Computed values

Experimentally, unstrained Fe0.5Ni0.5 (alloy, Fm-3m) has a saturation moment per atom of 1.65 μB (magnetisation). PBEsol predicts that L10 NiFe in P4/mmm (+1.12% shear strain between [100] and [001]) has a net moment of 1.58 μB per atom.

PBEsol gives HfIr2Sc in No. 131 a density of states within about 0.4 eV of the Fermi level of 0.692 states/eV per atom, a highest zone-centre vibration of the computed cell of 294.6 cm⁻¹ and an energy relative to the Fm-3m order of 6.095 meV/atom.

EAM (force field) gives AlMo8NiTi2 in No. 2 (at 9 GPa) a volume of 15.0 Å³ per atom.

TASK gives CaHfPb2O6 in P4mm a theoretical band gap of 1.74 eV.

r2SCAN predicts that Cl8Hg2K2Pd in No. 12 (remark: doubtful) has a hole mass (harmonic mean over directions) of 4.164 m_e.

rVV10 predicts that Fe7Pt in No. 47 has a theoretical band gap of 0.00 eV.

r2SCAN gives AlGaIn2Se6 in No. 1 (+0.75% uniaxial strain along [001]) (remark: doubtful) a hole mass (harmonic mean over directions) of 0.462 m_e.

LDA gives NiSe4Y5 in No. 87 (+2.4% biaxial strain in the (001) plane, other dimensions held) a density of states within about 0.2 eV of the Fermi level of 0.768 states/eV per atom.

HSE06 predicts that Zr2Rh2GaAl in P-6m2 has a density of states within about 0.2 eV of the Fermi level of 0.454 states/eV per atom.

MS2 predicts that KAgCdS2 in P2/c (remark: doubtful: it includes the strain energy of another functional's geometry) has an energy of formation of -0.68 eV per atom.

HSE06 predicts that Mg2MnIBr5 in Cm (spins ferromagnetic) has a net moment of 0.56 μB per atom.

PET-OMAD-S (machine-learned potential) predicts that Cd4HgSeTe4 in No. 107 has an energy of formation of -0.24 eV per atom.

HSE06+D3 gives Kr in No. 225 a volume of 55.9 Å³ per atom.

evGW0@r2SCAN predicts that C2H3AuClN in P21/m has a theoretical band gap of 6.04 eV.

HSE06 predicts that CrCs3O8 in No. 121 (remark: doubtful: it includes the strain energy of another functional's geometry) has an energy of formation of -1.10 eV per atom.

PET-MAD-S 1.6 (machine-learned potential) gives ScZr2Ag3Al3 in Amm2 (remark: without LO-TO splitting) a top optical phonon of 310 cm⁻¹.